K2AgVSe4 (Fddd) was studied in HSE06, where its theoretical band gap equals 1.92 eV.
TeO3 (Fd-3m) was studied in DD-r²SCANH with spin-orbit coupling, where its theoretical band gap equals 3.69 eV. In the lab, TeO3 (VF3-type rhombohedral (phase I, beta-TeO3), R-3c) shows a band gap of 3.25 eV (powder).
Rb3RhH6 (Fm-3m) was studied in HSE06, where its theoretical band gap equals 4.56 eV.
NaCoO2 (I-42d) was studied in r²SCAN+U, where its theoretical band gap equals 1.53 eV.
Na2Sr(CO3)2 (P1) was studied in r2SCAN, where its theoretical band gap equals 5.36 eV.
Within HSE06, RbTl2BS3 (P2_1/m) is found to have a theoretical band gap of 2.17 eV.
AgPbF3 (R3c) was studied in r²SCAN+rVV10, where its theoretical band gap equals 3.33 eV.
Within HSE06, CdZnGe2O6 (R3) is found to have a theoretical band gap of 3.83 eV.
Bi2SeI (R-3m) was studied in rev-vdW-DF2, where its theoretical band gap equals 0.00 eV.
Mg2WRe2O12 (Pbcn) was studied in HSE06, where its theoretical band gap equals 4.59 eV.
Li5VOF5 (P4/mmm) was studied in HSE06, where its theoretical band gap equals 3.13 eV.
AgTaO3 (R-3c) was studied in DD-r²SCANH with spin-orbit coupling, where its theoretical band gap equals 3.72 eV.